Simulation summary

With LDA, we obtain for H12CrN4Cl2I in C2/m, No. 12 a net moment of 0.1 μB per atom. With LDA, we obtain for VMoSSe3 in P3m1, No. 156 (at the lattice parameters of WMoSSe3) a net moment of 0.1 μB per atom. Calculations on V2W3C2N3 in Pm, No. 6 (+3% biaxial strain parallel to (001), zero out-of-plane strain) with LDA yield a density of states within about 0.2 eV of the Fermi level of 0.228 states/eV per atom and a mean in-plane stress, positive in tension of 27.06 GPa. With BKS (force field), we obtain for high quartz (SiO2) (+1% equibiaxial strain in (0001)) a volume of 14 Å³ per atom. In the lab, unstrained SiO2 (P6222) shows a volume of 13.23 Å³/atom (diffraction). Calculations on Ge4Sn in C2/m, No. 12 with AM05 (remark: doubtful: it includes the strain energy of another functional's geometry) yield an energy of formation of 0.0 eV per atom. With GGA-PBEsol, we obtain for Hf2ZrTi2N5 in Imm2, No. 44 an energy of formation of -1.9 eV per atom. With LDA, we obtain for trigonal Te (under uniaxial strain of +0.75% in the [11-20] direction) (remark: without LO-TO splitting) a top optical phonon of 125 cm⁻¹. Measurements on unstrained Te (P3221) find a highest zone-centre phonon of 142 cm⁻¹ (Raman). With r2SCAN+D3(BJ), we obtain for tetragonal BiOBr (uniaxial [100] strain of +1.5%, laterally clamped) a mean electron mass of 0.37 electron masses. Calculations on Mo2S2SeTe in P3m1, No. 156 (under uniaxial strain of -2% in the [0001] direction) with PBE+D2 yield a volume of 20 Å³ per atom. With r²SCAN, we obtain for IrPb in Pm-3m, No. 221 a density of states within about 0.2 eV of the Fermi level of 1.301 states/eV per atom, a mean Fermi velocity of 3.725 10⁵ m/s and an energy relative to the P6/mmm structure of 363.9 meV/atom. Calculations on Ga4AlP5 in R3m, No. 160 with GFN1-xTB (tight binding) yield a bulk modulus of 69 GPa. Calculations on B2 AlRh in Pm-3m with r²SCAN yield a density of states within about 0.2 eV of the Fermi level of 0.243 states/eV per atom and a mean Fermi velocity of 6.151 10⁵ m/s. With GLLB-SC, we obtain for MgZn5O6 in P31m, No. 157 (-2.25% biaxial strain parallel to (0001), zero out-of-plane strain) a calculated smallest direct gap of 2.958 eV. With GGA-PBEsol, we obtain for Sc2InAl2N5 in I4/mmm, No. 139 a volume of 11 Å³ per atom. Calculations on InGa2As3 in P3m1, No. 156 with GGA-PBE yield an energy of formation of -0.3 eV per atom. With SCAN, we obtain for Ga5Al2PAs6 in R3m a calculated smallest direct gap of 1.092 eV. With r2SCAN+SOC, we obtain for YHfC2 in R-3m, No. 166 an energy of formation of -0.6 eV per atom. With GGA-PBE, we obtain for GaInAsSb in Pmm2, No. 25 (under uniaxial strain of -1% in the [010] direction) a longest distance from Ga to its first shell of neighbours of 2.671 Å and a mean transverse strain of 0.241 %. With HSE, we obtain for TiSi2O6 in C222 (at 3 GPa) a calculated band gap of 6.2 eV. With PET-OMAD-S (machine-learned potential), we obtain for AlGa3O6 in R3, No. 146 (+1.6% biaxial strain parallel to (10-10), zero out-of-plane strain) an energy relative to the unstrained cell of 7.214 meV/atom and a mean in-plane stress, positive in tension of 7.368 GPa. Calculations on Au6HgSn in R-3m with GGA-PBE (remark: doubtful: it includes the strain energy of another functional's geometry) yield an energy of formation of 0.1 eV per atom. With SevenNet-0 (machine-learned potential), we obtain for LiInHf2O6 in R3, No. 146 (remark: without LO-TO splitting) a top optical phonon of 653 cm⁻¹. With GGA-PBE, we obtain for Sb2SiO5 in Cmc21, No. 36 a mean electron mass of 0.40 electron masses. With PBE+D3(BJ), we obtain for InGaSSe in P3m1 (+4.5% biaxial strain in the (0001) plane) a lattice constant a of 3.984 Å, a lattice constant c of 15.63 Å, a density of 4.569 g/cm³, a mean distance to the nearest neighbour of 2.543 Å, a shortest distance from Se to its first shell of neighbours of 2.537 Å and a longest distance from Se to its first shell of neighbours of 2.646 Å. Calculations on InGa5P6 in Cm, No. 8 (-1.5% equibiaxial strain in (001)) with GFN1-xTB (tight binding) yield an energy relative to the unstrained cell of 3.726 meV/atom and a mean in-plane stress, positive in tension of -1.763 GPa. With GGA-PBEsol, we obtain for Sc3InN4 in C2/m (C2/m order with 42% unlike pairs) a lattice constant a of 10.55 Å, a lattice constant b of 3.202 Å, a lattice constant c of 5.525 Å, a density of 5.518 g/cm³ and a mean distance to the nearest neighbour of 2.217 Å. With HSE06@PBE, we obtain for PbLa2ZrO6 in P21/c a calculated band gap of 1.9 eV. Calculations on layered perovskite Sr2TiO4 with PW91 (remark: doubtful) yield a mean electron mass of 0.64 electron masses. With PBE+U, we obtain for Zn2V2Nb2O9 in P-3c1 a largest spin moment on one atom of 2.580 μB. With r²SCAN, we obtain for C40 NbSi2 in P6422 (-3.6% biaxial strain in the (0001) plane, other dimensions held) a mean distance to the nearest neighbour of 2.552 Å, a shortest distance from Si to its first shell of neighbours of 2.538 Å and a longest distance from Si to its first shell of neighbours of 3.254 Å. With PET-MAD-S 1.6 (machine-learned potential), we obtain for Sc4InN5 in C2/m (+1.6% biaxial strain in the (001) plane) an energy relative to the unstrained cell of 7.175 meV/atom and a mean in-plane stress, positive in tension of 5.975 GPa. Calculations on cubic BaZrO3 in Pm-3m (at 9 GPa) with HSE yield a calculated band gap of 4.8 eV. Measurements on BaZrO3 (cubic perovskite, Pm-3m) at ambient pressure find a band gap of 5.3 eV.